First-principles data

Within LDA (VWN), α-silver difluoride (space group Pbca) is found to have a calculated Eg of 0.00 eV. Experimentally, AgF2 (Pbca) has a band gap of 2.2 eV (alpha-AgF2, ceramic, spectroscopic ellipsometry).
Ga₂InN₃ (space group P3m1) (+1.2% [11̄00] uniaxial strain) was studied in HSE06@PBE, where its calculated Eg equals 1.48 eV.
Within HSE06@PBE, AuSi₂N₃ (space group Cmc2₁) (biaxially strained by +2.4% in the (100) plane) is found to have a calculated Eg of 2.76 eV.
Within HSE06@PBE, GaInS₃ (space group C2/m) is found to have a calculated Eg of 1.19 eV. As measured, GaInS3 (P61) has a band gap of 2.73 eV (imaging spectroscopic ellipsometry).
Within DFT-PBE, LuRu2Si2 (space group I4/mmm) (on the lattice of LaRu2Si2) is found to have a calculated Eg of 0.00 eV.
Within PBE0, SnZnCu₂S₃Se (space group P1) (uniaxially strained by +3.6% along [010], zero transverse strain) is found to have a calculated Eg of 1.76 eV.
SnGeO₄ (space group Cmmm) was studied in GW (G0W0 from PBE), where its calculated Eg equals 2.64 eV.
InGa2AlO6 (space group Cm) (-1.5% biaxial strain in the (010) plane) was studied in HSE06@PBE, where its calculated Eg equals 3.75 eV.
Within DFT-PBE, Ti₂ZrHfO₈ (space group Pm) (+2% [001] uniaxial strain) is found to have a calculated Eg of 3.42 eV.
Within HSEsol, Au₂P₃ (space group C2/m) (under 6 GPa pressure) is found to have a calculated Eg of 0.00 eV.
ZnSnCd₂O₄ (space group Pmm2) was studied in PBE+D3(BJ), where its calculated Eg equals 0.88 eV.
CSi₄ (space group C2) was studied in DFT-PBEsol, where its calculated Eg equals 0.38 eV. When Si0.8C0.2 (alloy, amorphous) is measured, the band gap is 2.0 eV (film, plasma-deposited from SiH4 and C2H4).
Within hybrid DFT (HSE06), HgCdSSe (space group P3m1) (+0.8% [0001] uniaxial strain) is found to have a calculated Eg of 0.49 eV.
Within r2SCAN+D3(BJ)-ATM, MgAlInO₄ (space group R3m) ([112̄0]–[0001] shear strain: +1.5%) is found to have a calculated Eg of 3.05 eV.
Within HSEsol, GaAlN2 (space group P4/mmm) is found to have a calculated Eg of 2.41 eV.
InGaPAs (space group P3m1) (-3% uniaxial strain along [0001]) was studied in HSE06@PBE, where its calculated Eg equals 0.77 eV.